Simulation summary

## Nb3Te2 in I4/mmm
LDA (VWN) results
DOS near E_F (about ±0.2 eV): 0.507 states/eV per atom

## Sr2NH in R-3m, No. 166, (10-10) face, 5.4 Å thin film
sX-LDA results
remark: doubtful: it includes the strain energy of another functional's geometry
E_surf: 1.0 J/m²

## NbTi2C3 in P-3m1, No. 164, (10-10) face, 13.3 Å thin film
GGA-PBEsol results
work function φ: 4.0 eV

## Ni in Fm-3m, No. 225
HSE12s results
remark: doubtful: the cells may be in different spin or electronic states, so their differences needn't come from the stated change
DOS near E_F (about ±0.4 eV): 0.682 states/eV per atom
spin polarization around the Fermi energy: -71.11 %
maximum site-projected spin moment: 1.047 μB
measured: ordered moment 0.6 μB (fcc, for Ni, 0 K, neutron diffraction)

## ThNF in R-3m, No. 166, Ta_Th, substituted fraction x = 1/8
HISS results
calculated largest E_g near the Fermi energy: 2.889 eV
calculated E_gap (HOMO-LUMO): 1.076 eV
total spin magnetic moment of the cell: 1 μB
maximum site-projected spin moment: 0.040 μB
measured: undoped ThNF (R-3m): band gap 3.0 eV (approximate experimental value)

## Pb4SSe3 in P4/mmm, No. 123, neutral Va_Se (site 1 of 2), vs. pure elements, 32 atoms/cell
GGA-PBEsol results
formation energy E_f: 2.1 eV

## In3AlN2AsP in P1, No. 1
optB88-vdW results
calculated band gap: 0.0 eV

## ScV4Al8 in I4/mmm, No. 139, neutral Va_Al (12-fold site), supercell size: 26 atoms
WC results
DOS near E_F (about ±0.4 eV): 0.809 states/eV per atom

## orthorhombic SnSe in Pnma, No. 62, Bi_Sn, substituted fraction x = 1/16
MS0 results
calculated largest E_g near the Fermi energy: 0.431 eV
calculated E_gap (HOMO-LUMO): 0.000 eV
measured: undoped SnSe (Pnma): band gap 0.9 eV (approximate)

## MgHfNiCu in F-43m, No. 216, (110) face, 6.6 Å thin film
r²SCAN results
work function φ: 4.0 eV

## GeO2 in I-4, Sb substituting for Ge, 1 in 12
DD-r²SCANH results
remark: doubtful
calculated largest E_g near the Fermi energy: 4.427 eV
measured: undoped GeO2 (rutile, P42/mnm): band gap 4.68 eV

## BaPb3Se3S in I4/mmm, No. 139
HSE results
density: 6.998 g/cm3
mean nearest-neighbour (NN) spacing: 3.040 Å
unit-cell edge length a: 6.266 Å
c-axis length: 24.85 Å
mean bond length at the S site for 6-fold coordination: 3.105 Å
mean bond length at the Se site for 6-fold coordination: 3.131 Å

## CsPbTlBr6 in P312, No. 149, (11-20) face, 3.8 Å thin film
GGA-PBEsol results
valence band maximum below the vacuum level: 6.4 eV

## CsNa5Bi2 in P3m1
mTASK results
m_e*: 0.21 mₑ

## Ti2VMo2, (0001)-cut slab, around 14 Å in thickness, indices relative to the ordered structure's axes
GGA-PBEsol results
unit-cell edge length a: 4.379 Å
mean nearest-neighbour (NN) spacing: 2.580 Å
thickness d from the bottommost to the topmost atom: 12.22 Å

## La6GeTe5 in C2/m, Cl substituting for Te (site 3 of 3), 1 in 15
GGA-PBEsol results
energy of substitution: 0.0 eV